DFT results

We ran r2SCAN meta-GGA on Pb₃GeSe₄ [R3̄m] (remark: doubtful) and found that its electron effective mass m* is 0.15 m0.
We ran PET-OMat-S (machine-learned potential) on CsBe2I5 [C2] and found that its bulk elastic modulus is 7 GPa.
We ran PBEsol+SOC on CaReF₆ [R3̄m] and found that its highest spin magnetic moment among all atomic sites is 2.363 μB and its largest magnitude of the atomic orbital moment μL is 0.109 μB.
When TlAlPo₂ [I4/mcm] (+1.5% equibiaxial strain in (001)) is calculated with r2SCAN meta-GGA, the strong-absorption edge at α = 10 × 10⁴ cm⁻¹ is 1.756 eV, the R at 589 nm is 38.34 %, the n(589 nm) is 4.085, the absorption index k at 589 nm is 0.803, the n(193 nm) is 1.189 and the absorption index k at 193 nm is 2.273.
We ran DFT (PBEsol) on Ti₃TaAl₂N₂ [P6̄m2] (remark: doubtful) and found that its energy difference ΔE with respect to the P3m1 ordered configuration is 4.886 meV per atom.
When Sr₃NiSb₂O₉ [P3̄m1] is calculated with HSE06 hybrid DFT, the highest spin magnetic moment among all atomic sites is 1.740 μB.
We ran MACE-MPA-0 (machine-learned potential) on rutile vanadium(IV) oxide [P4₂/mnm] and found that its volume per atom is 10.3 Å3/atom. Experiment gives VO2 (P42/mnm) a volume of 9.77 Å³/atom (diffraction).
We ran r2SCAN meta-GGA on SiMnSe₄ [C2/m] and found that its near-Fermi-level density of states (DOS, window half-width ≈ 0.2 eV) is 0.125 states/eV per atom, its spin polarization P close to the Fermi level is 22.62 % and its highest spin magnetic moment among all atomic sites is 3.255 μB.
We ran HSE06 hybrid DFT on FePd₈Cu₂ [C2/m] (+2% equibiaxial strain in (001)) and found that its near-Fermi-level density of states (DOS, window half-width ≈ 0.4 eV) is 0.395 states/eV per atom, its spin polarization P close to the Fermi level is -47.91 % and its highest spin magnetic moment among all atomic sites is 3.875 μB.
We ran TASK on ordered In₀.₂Al₀.₈P₀.₈Sb₀.₂ [R3m] and found that its calculated smallest direct gap is 1.914 eV.
We ran r2SCAN meta-GGA on vanadium(II) selenide (VSe) [P6₃/mmc] (remark: not the ground state) and found that its volume per atom is 19.3 Å3/atom. Experimentally, it has a volume of 16.59 Å³/atom (diffraction).
When purple plague (AuAl2) [Fm-3m] (-1% biaxial strain in the (111) plane) is calculated with DFT-LDA, the near-Fermi-level density of states (DOS, window half-width ≈ 0.2 eV) is 0.300 states/eV per atom, the mean carrier speed at the Fermi energy is 10.78 10⁵ m/s, the E_strain is 1.875 meV per atom and the direction-averaged in-plane stress σip (positive for tension) is -1.808 GPa.
We ran SevenNet-l3i5 (machine-learned potential) on MgCu2SiTe4 [Amm2] (remark: without LO-TO splitting) and found that its maximum zone-center phonon frequency (no LO-TO splitting) is 293 cm^-1.
We ran r2SCAN meta-GGA on NiCu10Al3 [P3m1] (at 16 GPa) and found that its ΔV/V is -8.469 %.
We ran DFT (PBEsol) on B20 manganese silicide [P2₁3] and found that its elastic constant C44 is 154.4 GPa, its highest spin magnetic moment among all atomic sites is 0.971 μB, its Voigt-Reuss-Hill Poisson ratio ν_VRH is 0.219, its longitudinal sound speed in the polycrystalline material is 8.268 km s⁻¹, its vt (polycrystal) is 4.960 km s⁻¹ and its Debye temperature from elastic constants is 730.6 K. Measurements on it find a C44 of 121.5 GPa (cubic B20, single crystal, 300 K, resonant ultrasound spectroscopy), an ordered moment of 0.4 μB (B20, for Mn, approximate, helical ordered state) and a Debye temperature of 660 K (single crystal, from elastic constants, from measured low-temperature elastic constants).
We ran DFT-LDA on CaPd₄O₈ [R3̄m] (remark: doubtful: it includes the strain energy of another functional's geometry) and found that its formation energy per atom is -1.08 eV per atom.
We ran HSE06 hybrid DFT on SrRhAs [P2₁3] (remark: doubtful: it includes the strain energy of another functional's geometry) and found that its formation energy per atom is -1.05 eV per atom.
We ran DFT (PBEsol) on GaB₄P₄Sb [Imm2] and found that its volume per atom is 14.2 Å3/atom.
We ran r2SCAN meta-GGA on Sc₃BiSeS₅ [P2₁/m] and found that its volume per atom is 21.6 Å3/atom.
When Co₅Ni₂Si₂Ge₂ [P3m1] is calculated with DFT (PBEsol), the volume per atom is 11.3 Å3/atom.
When Fe3Sn2 [R-3m] is calculated with r2SCAN meta-GGA, the near-Fermi-level density of states (DOS, window half-width ≈ 0.2 eV) is 0.486 states/eV per atom, the spin polarization P close to the Fermi level is -22.14 % and the highest spin magnetic moment among all atomic sites is 2.461 μB. Experiment gives it an ordered moment of 2.1 μB (single crystal, for Fe, 5 K, saturation magnetization per Fe).
When SrMgBi₄O₈ [Cm] is calculated with rev-vdW-DF2, the volume per atom is 17.1 Å3/atom.
We ran DFT (PBEsol) on RuPt₂AgAl₄ [R3̄m] and found that its formation energy per atom is -0.73 eV per atom.
We ran PBEsol+DMFT on VSiGe [P3₁12] and found that its highest long-lived on-site d-electron moment in the paramagnetic (PM) phase is 0.244 μB, its highest instantaneous on-site magnetic moment of the d electrons is 1.860 μB and its quasi-particle mass in units of the bare band mass is 1.248.
We ran DFT (PBEsol) on Mn₂Co₃ [R3̄m] and found that its near-Fermi-level density of states (DOS, window half-width ≈ 0.2 eV) is 1.299 states/eV per atom, its spin polarization P close to the Fermi level is 10.54 % and its highest spin magnetic moment among all atomic sites is 2.340 μB.
When CuGa₂Te₄ [I4̄2m] (relaxed from I4̄2m) is calculated with DFT (PBEsol), the volume per atom is 28.1 Å3/atom.
We ran r2SCAN meta-GGA on CaAl₂Sb [P4/mmm] and found that its near-Fermi-level density of states (DOS, window half-width ≈ 0.2 eV) is 0.422 states/eV per atom.
We ran r2SCAN meta-GGA on KCu₃S₂ [R3̄m] and found that its unit-cell edge length a is 3.966 angstrom, its unit-cell parameter c is 23.89 angstrom, its density is 4.498 g/cm3 and its average distance from each atom to its closest neighbor is 2.530 angstrom. When KCu3S2 (CsAg3S2 type, C2/m) is measured, the density is 4.46 g/cm³ (X-ray density, X-ray diffraction).
We ran r2SCAN meta-GGA on ScPb2TaO6 [I4/m] (at 6 GPa) and found that its volume per atom is 13.0 Å3/atom.
We ran PET-OMAD-S (machine-learned potential) on In₂Ga₄AsPSb₄ [Cm] and found that its Debye temperature from elastic constants is 224.1 K.
When wurtzite cadmium(II) telluride [P6₃mc] is calculated with Stillinger-Weber (force field), the volume per atom is 34.0 Å3/atom. As measured, CdTe (F-43m) has a volume of 34.01 Å³/atom (diffraction).
When ordered Sr₀.₂Ba₀.₈Se₀.₈S₀.₂ [Immm] is calculated with HSE06 hybrid DFT, the density is 4.719 g/cm3, the average distance from each atom to its closest neighbor is 3.209 angstrom, the unit-cell edge length a is 4.590 angstrom, the unit-cell parameter b is 6.547 angstrom, the unit-cell parameter c is 23.07 angstrom and the Ba-site bond length averaged over the 6 nearest neighbours is 3.277 angstrom.